Ruddlesden–Popper Ru2Sr3O7 (I4/mmm), -3.6% strain along [001], no Poisson relaxation | GGA-PBEsol | DOS within ~0.4 eV of E_F: 0.433 states/eV per atom | spin polarization near E_F: -15.63 % | max. atomic spin moment m_s: 1.230 μB | ΔE vs. the undeformed cell: 15.54 meV atom⁻¹ | axial stress under uniaxial loading (tensile positive): -11.37 GPa
InCuSe2 (P63/mmc) | PBEsol+U (remark: without LO-TO splitting) | highest Γ-point phonon frequency: 318 cm⁻¹; vs experiment: InCuSe2 (I-42d): highest zone-centre phonon = 212 cm⁻¹ (unpolarised far-infrared reflectivity)
Cd3PAs (Cmme) | GGA-PBE (remark: doubtful: it includes the strain energy of another functional's geometry) | formation energy per atom: 0.10 eV atom⁻¹
cubic perovskite PbCsF3 | GGA-PBEsol | calculated E_g^dir: 2.513 eV
GdOBr (P4/nmm), (001) in-plane biaxial strain of -1% | PBE+D3(BJ) | lattice parameter along the a axis: 3.853 angstrom | c: 8.105 angstrom | ρ: 6.986 g/cm3 | mean distance to the closest neighbouring atom: 2.561 angstrom | shortest Br nearest-neighbour distance: 3.161 angstrom | d_max from Br to its first coordination shell: 4.135 angstrom; vs experiment: unstrained GdOBr (P4/nmm): a = 3.895, c = 8.116 Å
PtHfSi2 (Pmn21), (100) in-plane biaxial strain of -3% | GGA-PBE | DOS within ~0.2 eV of E_F: 0.359 states/eV per atom | ΔE vs. the undeformed cell: 20.69 meV atom⁻¹ | ⟨σ_∥⟩ (tension positive): -7.239 GPa
Zr3HfN4 (P-6m2), (0001) in-plane biaxial strain of -2.25% | PET-OMat-S (machine-learned potential) | volume: 11.6 A^3/atom
AlGa2PAs2 (I-4m2), +3% (001) biaxial strain, out-of-plane dimension fixed | optB88-vdW | calculated E_g^dir: 0.416 eV
CrTiN2 (P3m1) | GGA-PBE | lattice parameter along the a axis: 3.222 angstrom | c: 5.111 angstrom | ρ: 4.620 g/cm3 | mean distance to the closest neighbouring atom: 1.949 angstrom | shortest Ti nearest-neighbour distance: 1.977 angstrom | d_max from Ti to its first coordination shell: 1.978 angstrom
NaVO2 (R-3m) | rSCAN (remark: not the ground state) | max. atomic spin moment m_s: 1.844 μB; vs experiment: NaVO2 (C2/m): ordered moment = 0.98 μB (powder, for V)
Al7Mo6 (R-3m), -0.8% axial strain in the [11-20] direction | EAM (force field) | ΔE vs. the undeformed cell: 0.629 meV atom⁻¹ | axial stress under uniaxial loading (tensile positive): -1.553 GPa
SnS2O6 (Pa-3) | SevenNet-l3i5 (machine-learned potential) (remark: without LO-TO splitting) | highest Γ-point phonon frequency: 971 cm⁻¹